Benchmark for C6H4N2S3 (Cc)

Volume. Calculations give 12.6 Å³/atom with r2SCAN+rVV10. In the lab it is 12.97 Å³/atom (100 K, diffraction).